Calculated properties

Mg2TiCd [P4/mmm] by SG4 (remark: without LO-TO splitting) → highest optical phonon frequency at Γ 296 cm^-1
Si2C3 [#12] by mBJ → calculated electronic band gap 1.92 eV
Rb2CaPbBr6 [Fm-3m] by PET-OMAD-S (machine-learned potential) → atomic volume 38.1 A^3/atom
GdOH [#166], -1.5% biaxial strain in the (0001) plane by MACE-MPA-0 (machine-learned potential) → strain energy E_s 3.954 meV per atom, mean biaxial stress (tension positive) -3.255 GPa
CrMnPt4Al2 [#123] by DFT-PBEsol (remark: not the ground state) → electronic density of states near the Fermi level (within about 0.2 eV) 0.625 states/eV per atom, spin polarization near E_F 54.59 %, largest single-site spin moment (m_max) 3.586 μ_B, local orbital moment on the most magnetic species 0.065 μ_B, G_Hill 79.89 GPa, E_Hill 211.9 GPa
LaPdAl [#187] by hybrid DFT (HSE06) (remark: doubtful: it includes the strain energy of another functional's geometry) → ΔE_f -0.85 eV atom⁻¹
K3BrI2 [#44] by DFT (LDA) (remark: doubtful: it includes the strain energy of another functional's geometry) → ΔE_f -1.67 eV atom⁻¹
TiMnRh2 [#123] by DFT-PBEsol (remark: not the ground state) → atomic volume 13.8 A^3/atom
MgCdHg2Se4 [#156] by DFT (LDA) (remark: doubtful: it includes the strain energy of another functional's geometry) → ΔE_f -0.54 eV atom⁻¹
Sr2SnTe3 [#164] by MACE-MPA-0 (machine-learned potential) → atomic volume 36.5 A^3/atom
PVO4 [Cmcm] by DFT-PBEsol → electronic density of states near the Fermi level (within about 0.4 eV) 0.341 states/eV per atom, spin polarization near E_F 99.19 %, largest single-site spin moment (m_max) 1.779 μ_B [lab value: ordered moment = 0.8 μB (for V, 2 K, neutron powder diffraction)]
chromium titanium aluminum carbide (TiCr2AlC2) [#194] by hybrid DFT (HSE06) (remark: doubtful) → G_Hill 115.6 GPa, E_Hill 280.1 GPa, elastic stiffness coefficient c11 357.7 GPa, elastic stiffness coefficient c12 102.7 GPa, elastic stiffness coefficient c13 59.30 GPa, elastic stiffness coefficient c33 308.9 GPa [lab value: shear modulus = 133 GPa (ceramic), Young's modulus = 315 GPa (ceramic)]
A15 Cr3Pt [Pm-3n] by DFT (r2SCAN) (remark: doubtful: a missing or small moment may come from starting with too little spin, or none) → ΔE_f 0.21 eV atom⁻¹
Sc3AsSeS [Imm2] by SevenNet-0 (machine-learned potential) → ΔE_f -1.66 eV atom⁻¹
Ta2In2C [#166] by DFT-PBEsol → softest optical mode frequency at q = 0 (negative if unstable) 55.92 cm^-1
Cd2Al2O4Se [#164] by rev-vdW-DF2 → atomic volume 13.7 A^3/atom
Al2B4As3PSb2 [#8], +1.5% uniaxial strain along [010] by hybrid DFT (HSE06) → atomic volume 17.9 A^3/atom
Ca3OTe2 [#164] by DFT (r2SCAN) → calculated minimum direct band gap 1.710 eV
O [R-3m], at 1.5 GPa by SCAN+rVV10 → onset energy of strong light absorption (abs. coeff. 10/μm) 6.767 eV, optical reflectivity at a wavelength of 589 nm 3.764 %, 589 nm refractive index 1.481, imaginary refractive index (589 nm) 0.000, 193 nm refractive index 2.003, imaginary refractive index (193 nm) 0.022 [lab value: O2 (solid) at ambient pressure: refractive index = 1.25 (4 K)]
NaBaCdAs [#129] by PET-OMat-S (machine-learned potential) (remark: without LO-TO splitting) → highest optical phonon frequency at Γ 140 cm^-1
AuSnSb [#216] by DFT (r2SCAN) → bulk modulus B_0 75 GPa
Sc2Co3Al [#194] by PET-OMat-S (machine-learned potential) → softest optical mode frequency at q = 0 (negative if unstable) 97.70 cm^-1
SrCu2BiF8 [#2], on the lattice of SrAg2BiF8 by PBEsol+DMFT → calculated electronic band gap 0.00 eV
Cd2Hf7O16 [#148] by DFT-PBEsol → calculated minimum direct band gap 2.728 eV